Calculated properties

r²SCAN gives AlIrRuTi in #99 (remark: without LO-TO splitting) a highest Γ-point phonon frequency of 425 cm-1.
PET-OMAD-S (machine-learned potential) predicts that a nanosheet of ordered W0.5Mo0.5O3 (-2.4% biaxial strain in its plane) has an elastic strain energy of 18.48 meV/atom and an avg. in-plane σ2D (tension > 0) of -7.070 N/m.
r²SCAN gives PbHfBa2O6 in #123 (remark: doubtful) a mh* (harmonic average over directions) of 0.586 m_0.
PET-OMat-S (machine-learned potential) predicts that PtMnP in #216 has a lowest zone-centre optic mode frequency (negative when imaginary) of 198.7 cm-1.
r²SCAN gives a sheet of GeBi2Te4 (-1% uniaxial strain along a shortest lattice vector) a mh* (harmonic average over directions) of 0.477 m_0, an elastic strain energy of 0.645 meV/atom and an in-plane uniaxial stress (+ tensile, − compressive) of -0.837 N/m.
HSE06@PBE gives ordered GaTe0.25Se0.75 in #156 (+1.5% uniaxial strain along [1-100], other dimensions held) a computed min. direct gap of 0.936 eV.
MACE-MPA-0+D3(BJ) (machine-learned potential) gives AlIn5N4P2 in #8 (remark: without LO-TO splitting) a highest Γ-point phonon frequency of 607 cm-1.
PBE0@PBE gives ordered Hf0.5Zr0.5O2 in #59 a computed min. direct gap of 6.953 eV.
PBEsol gives ZrHfSr2O6 in #123 a crystallographic density Dx of 6.447 g cm⁻³, an average nearest-neighbor distance ⟨dNN⟩ of 2.222 Å, a unit-cell edge length a of 4.114 Å, a length of lattice vector c of 8.231 Å and a mean distance between the zirconium site and the 6 closest atoms of 2.062 Å.
EAM (force field) gives Au (+0.8% biaxial strain in the (001) plane) an elastic strain energy of 0.500 meV/atom and a mean in-plane stress (negative in compression) of 0.542 GPa.
LDA gives Co3PdSi4 in R3 a V/N of 11.1 Å^3/atom.
LDA predicts that 1T-TiSe2 in #164 (+1.6% biaxial strain in the (0001) plane) has a V/N of 20.8 Å^3/atom. In experiments on unstrained TiSe2 (P-3m1), the volume is 21.60 Å³/atom (diffraction).
r²SCAN predicts that Sc2O3 in #33 has a V/N of 12.3 Å^3/atom. In experiments on Sc2O3 (Ia-3), the volume is 11.96 Å³/atom (diffraction).
LAK predicts that InYN2 in #166 has a computed min. direct gap of 1.761 eV.
LDA gives NbTa2C3 in #164 a N(EF) of 0.290 states/eV per atom.
MACE-MPA-0 (machine-learned potential) predicts that ordered GaP0.5As0.5 in #8 has a V/N of 22.3 Å^3/atom.